Sc3RuGa3Ge2 in P-62m
functional: HSE06
ΔHf: -0.83 eV atom⁻¹

cubic Ba₂SrSO₆ in Fm3̄m
functional: r2SCAN+D3(BJ)-ATM
volume: 13.6 Å³/atom

tetragonal Sr₂OTe in P4/nmm
functional: r2SCAN
volume: 27.2 Å³/atom

trigonal Ta₂HfSiC₄ in P3m1
functional: MACE-MPA-0 (machine-learned potential)
C44: 25.88 GPa
Poisson's ratio (Voigt–Reuss–Hill average): 0.388
vL (polycrystal): 4.828 km s⁻¹
polycrystalline transverse sound velocity: 2.068 km s⁻¹
Debye characteristic temperature from elastic data: 290.9 K

cubic KAg₂Sb in Fm3̄m
functional: LDA
density of states N(E) averaged over approximately EF ± 0.2 eV: 0.168 states/eV per atom
Fermi-surface average of vF: 7.095 10⁵ m/s

omega-Ti, uniaxially strained by +2.4% along [11̄00]
functional: r2SCAN
frequency of the lowest Γ-point optical mode (negative values denote imaginary frequencies): 121.9 cm-1

monoclinic Mg₂CdZnS₄ in Cm
functional: PBEsol
remark: without LO-TO splitting
top zone-centre optical mode: 358 cm-1

trigonal Sc₂YAlN₄ in P3m1
functional: AM05
average ε∞: 6.696
polarization-averaged long-wavelength refractive index: 2.588
birefringence (ne − no): 0.037

monoclinic CaRu₂S₂O₄ in C2
functional: LDA
remark: doubtful: it includes the strain energy of another functional's geometry
enthalpy of mixing ΔH_mix from the P3̄1m end members CaRu₂O₆ and CaRu₂S₆: 105.0 meV/atom

Ge-III
functional: PBEsol
volume: 20.4 Å³/atom
lab value: volume = 20.45 Å³/atom (diffraction)

MAX-phase V₂CGe
functional: LDA (VWN)
density of states N(E) averaged over approximately EF ± 0.2 eV: 0.657 states/eV per atom

delafossite CuScO2 in R-3m
functional: PET-MAD-S 1.6 (machine-learned potential)
lattice thermal conductivity at room temperature, averaged over x, y and z: 25.55 W/m·K
κL perpendicular to c at room temperature: 19.37 W/m·K
κL along the c axis at room temperature: 37.92 W/m·K
directionally averaged lattice thermal conductivity at room temperature without isotope scattering: 26.09 W/m·K

monoclinic BaGaNbO₅ in C2/c
functional: PBEsol
average ε∞: 4.697
polarization-averaged long-wavelength refractive index: 2.167

vacancy-ordered double perovskite Cs2HfBr6 in Fm-3m, on the lattice of Cs2HfCl6
functional: r2SCAN
remark: without LO-TO splitting
top zone-centre optical mode: 214 cm-1

trigonal Ni₂Ga₂Sn in P3̄m1, -1.5% equibiaxial strain in (0001)
functional: HSE03
density of states N(E) averaged over approximately EF ± 0.2 eV: 0.198 states/eV per atom
mean in-plane stress (negative in compression): -3.495 GPa

Y2Ir2Cu in Immm, -3% uniaxial strain along [010]
functional: MACE-MPA-0 (machine-learned potential)
volume: 19.8 Å³/atom

BaAgO2 in P4/mmm
functional: OFR2
volume: 16.3 Å³/atom

orthorhombic PbGeSiN₄ in Imma
functional: r2SCAN
hole eff. mass (directional harmonic avg.): 0.589 m_e

CoPdGe4 in R-3m, -2% biaxial strain in the (0001) plane
functional: vdW-DF-cx
calculated energy band gap: 0.00 eV

orthorhombic GaIn₄As₅ in Imm2
functional: evGW0@r2SCAN
calculated energy band gap: 0.48 eV
lab value: Ga0.2In0.8As (alloy, F-43m): band gap = 0.51 eV (film, 300 K, direct, epitaxial single crystal on (100) GaAs, n = 1e17 to 1e18 cm-3, electroreflectance)

HgSnBiSb in I212121
functional: PET-OMat-S (machine-learned potential)
remark: without LO-TO splitting
top zone-centre optical mode: 157 cm-1

cubic ZrNiCuAl in F4̄3m
functional: r2SCAN
C44: 61.32 GPa
Poisson's ratio (Voigt–Reuss–Hill average): 0.345
vL (polycrystal): 5.688 km s⁻¹
polycrystalline transverse sound velocity: 2.766 km s⁻¹
Debye characteristic temperature from elastic data: 379.9 K

orthorhombic La₂PtAl in Amm2
functional: PBEsol
B0: 65 GPa

orthorhombic PdSnBi₂ in Cmmm, same cell size and shape as PdSnSb₂
functional: PBEsol
density of states N(E) averaged over approximately EF ± 0.2 eV: 0.528 states/eV per atom